Simulation summary

- HfZrNbN<sub>2</sub> (R3m, rhombohedral): PBEsol (remark: without LO-TO splitting) highest optical phonon frequency at Γ 547 cm^-1
- Br6K2LaRb (No. 146): MACE-MPA-0 (machine-learned potential) (remark: without LO-TO splitting) highest optical phonon frequency at Γ 148 cm^-1
- SnHfO3 (R3m): BLYP (remark: without LO-TO splitting) highest optical phonon frequency at Γ 551 cm^-1
- rock-salt InN (Fm-3m, cubic), +4.5% shear strain between [110] and [001]: GFN1-xTB (tight binding) (remark: without LO-TO splitting) highest optical phonon frequency at Γ 259 cm^-1; vs measured: InN (F-43m): highest zone-centre phonon 457 cm⁻¹ (film, Raman scattering)
- Sc3SnTe2 (Immm): HSE06 (remark: without LO-TO splitting) highest optical phonon frequency at Γ 221 cm^-1
- Al<sub>2</sub>BAs<sub>3</sub> (I-4m2, tetragonal): LDA (remark: without LO-TO splitting) highest optical phonon frequency at Γ 589 cm^-1
- Sr3CoO6 (C2/m): SevenNet-0 (machine-learned potential) (remark: without LO-TO splitting) highest optical phonon frequency at Γ 572 cm^-1
- MgTi2C (R3m): r²SCAN (remark: without LO-TO splitting) highest optical phonon frequency at Γ 636 cm^-1
- Sc<sub>3</sub>Cu<sub>2</sub>Zn (P4/mmm, tetragonal), +0.5% uniaxial strain along [110]: MACE-MPA-0 (machine-learned potential) (remark: without LO-TO splitting) highest optical phonon frequency at Γ 167 cm^-1
- ZnVO3 (Cmcm): HSE06 (remark: without LO-TO splitting) highest optical phonon frequency at Γ 1010 cm^-1
- Ag<sub>2</sub>ZnBr<sub>4</sub> (I-4, tetragonal): HSE06 (remark: without LO-TO splitting) highest optical phonon frequency at Γ 205 cm^-1
- TaPt5 (Cmmm), at 8 GPa: r²SCAN (remark: without LO-TO splitting) highest optical phonon frequency at Γ 191 cm^-1
- Sr<sub>2</sub>GeO<sub>4</sub> (I4/mmm, tetragonal), +0.5% biaxial strain in the (001) plane: r²SCAN (remark: without LO-TO splitting) highest optical phonon frequency at Γ 602 cm^-1
- MgSeO<sub>4</sub> (I-4, tetragonal), +1.5% biaxial strain in the (001) plane, other dimensions held: PBEsol (remark: without LO-TO splitting) highest optical phonon frequency at Γ 888 cm^-1
- La<sub>4</sub>Ti<sub>3</sub>O<sub>12</sub> (R-3, rhombohedral), +2.25% biaxial strain in the (0001) plane, other dimensions held: PBEsol (remark: without LO-TO splitting) highest optical phonon frequency at Γ 699 cm^-1
- Ag<sub>2</sub>Zn<sub>2</sub>TeO<sub>6</sub> (C2/m, monoclinic), at 4 GPa: r²SCAN (remark: without LO-TO splitting) highest optical phonon frequency at Γ 658 cm^-1
- AlInGaBAs<sub>4</sub> (Pm, monoclinic), at 6 GPa: LDA (remark: without LO-TO splitting) highest optical phonon frequency at Γ 619 cm^-1
- MgHgZnS<sub>3</sub> (P3m1, trigonal): PBEsol (remark: without LO-TO splitting) highest optical phonon frequency at Γ 361 cm^-1
- W<sub>2</sub>MoGeC<sub>4</sub> (P3m1, trigonal), -0.5% biaxial strain in the (11-20) plane: PET-OMat-S (machine-learned potential) (remark: without LO-TO splitting) highest optical phonon frequency at Γ 718 cm^-1
- Nb2MoRu (P4/mmm): vdW-DF2 (remark: without LO-TO splitting) highest optical phonon frequency at Γ 227 cm^-1
- beta-Sn (I41/amd), +1% uniaxial strain along [001], other dimensions held: PBEsol (remark: without LO-TO splitting) highest optical phonon frequency at Γ 131 cm^-1; vs measured: Sn (β-Sn, I41/amd): highest zone-centre phonon 126.6 cm⁻¹ (Γ5 mode, zero-pressure value of fit to pressure data, Raman spectroscopy)
- Cd<sub>4</sub>S<sub>2</sub>SeTe (I-4, tetragonal): r²SCAN (remark: without LO-TO splitting) highest optical phonon frequency at Γ 271 cm^-1
- CaY<sub>2</sub>Te<sub>3</sub> (P-3m1, trigonal): SevenNet-l3i5 (machine-learned potential) (remark: without LO-TO splitting) highest optical phonon frequency at Γ 144 cm^-1
- CdZn<sub>3</sub>Hg<sub>2</sub>S<sub>5</sub>Se (Cm, monoclinic), +3.6% biaxial strain in the (001) plane, other dimensions held: HSE06 (remark: without LO-TO splitting) highest optical phonon frequency at Γ 291 cm^-1
- V<sub>3</sub>Cr<sub>2</sub>W<sub>7</sub> (Immm, orthorhombic): PET-OMAD-S (machine-learned potential) (remark: without LO-TO splitting) highest optical phonon frequency at Γ 301 cm^-1
- Mo<sub>2</sub>NiGa (F-43m, cubic): LDA (remark: without LO-TO splitting) highest optical phonon frequency at Γ 235 cm^-1
- ScCo2Zr (Fm-3m): PBEsol (remark: without LO-TO splitting) highest optical phonon frequency at Γ 257 cm^-1
- SnGe<sub>3</sub>S<sub>2</sub>Se<sub>2</sub> (R3m, rhombohedral), -1.5% biaxial strain in the (0001) plane: PBEsol (remark: without LO-TO splitting) highest optical phonon frequency at Γ 255 cm^-1
- KNbO3 (Amm2), +2.4% biaxial strain in the (001) plane: PBEsol (remark: without LO-TO splitting) highest optical phonon frequency at Γ 550 cm^-1; vs measured: unstrained KNbO3 (orthorhombic perovskite, Amm2): highest zone-centre phonon 600 cm⁻¹ (ceramic, 300 K, Raman)
- Ga<sub>2</sub>B<sub>3</sub>As<sub>3</sub>Sb<sub>2</sub> (Imm2, orthorhombic), at 16 GPa: PBEsol (remark: without LO-TO splitting) highest optical phonon frequency at Γ 684 cm^-1
- La2CuPS5 (Ima2): PBEsol (remark: without LO-TO splitting) highest optical phonon frequency at Γ 460 cm^-1
- Na2In2Se3Te (C2): r²SCAN+D3(BJ)-ATM (remark: without LO-TO splitting) highest optical phonon frequency at Γ 217 cm^-1